Simulation summary

INaO4 (space group P2_12_12) | r2SCAN | V/N: 12.5 Å³/atom; vs expt.: INaO4 (I41/a): volume 14.18 Å³/atom (diffraction)
AlAsHRb (space group P3m1) | AFQMC on cohesion (against r2SCAN) | AFQMC correction to the cohesive energy: 0.02 eV per atom
geikielite (MgTiO3) (space group R-3) | HSE06 | theoretical energy gap: 5.31 eV; vs expt.: band gap 3.7 eV (geikielite)
BrZr (space group P-6m2) | r2SCAN+rVV10 | formation energy per atom: -1.08 eV per atom
BaCaO4Th (space group Cmc2_1) | r2SCAN | crystal density: 6.55 g/cc | formation energy with respect to competing phases: 99 meV/atom | cohesion energy: 6.48 eV per atom
ThMoB4 (space group Cmmm) | PBEsol | formation energy per atom: -0.62 eV per atom
wurtz-kesterite GeLi2Se4Zn | HSE06 | theoretical Eg (direct): 2.96 eV; vs expt.: band gap 2.5 eV (powder, diffuse reflectance)
Si2O3F2 (space group Fdd2) | r2SCAN | ion-clamped dielectric constant (r²SCAN): 1.96